When B2NP (P-3m1, trigonal) is calculated with WC, the D(E) averaged from about 0.2 eV below to about 0.2 eV above E_F is 0.282 states/eV per atom and the ⟨v_F⟩ is 9.788 10⁵ m/s. When GdN (Fm-3m, cubic) (external pressure of 12 GPa) is calculated with HSE, the calculated bandgap is 0.00 eV. In the lab, GdN (Fm-3m) shows a band gap of 0.95 eV (film, 95 nm, optical absorption). We ran MACE-MPA-0 (machine-learned potential) on NaCl-type SnP (uniaxially strained by -1.5% along [001]) (remark: without LO-TO splitting) and found that its highest phonon wavenumber at q = 0 (without LO–TO splitting) is 159 cm⁻¹. When SnGe7Pb4 (Cm, monoclinic) is calculated with GGA-PBEsol, the D(E) averaged from about 0.4 eV below to about 0.4 eV above E_F is 0.241 states/eV per atom. We ran MACE-MPA-0 (machine-learned potential) on ZrWS4 (I-4, tetragonal) (remark: without LO-TO splitting) and found that its highest phonon wavenumber at q = 0 (without LO–TO splitting) is 376 cm⁻¹. When V4CaCs2O12 (P4/mmm, tetragonal) is calculated with PBE+U, the hole conductivity effective mass (directional harmonic mean) is 2.604 m_e. When MgZn3S3Te (P3m1) (+1.5% uniaxial strain along [11-20]) is calculated with HSE, the calculated minimum vertical band gap is 1.300 eV. When Mn2Pb2PAs (Pmm2, orthorhombic) is calculated with GGA-PBE, the E_f is -0.10 eV/atom.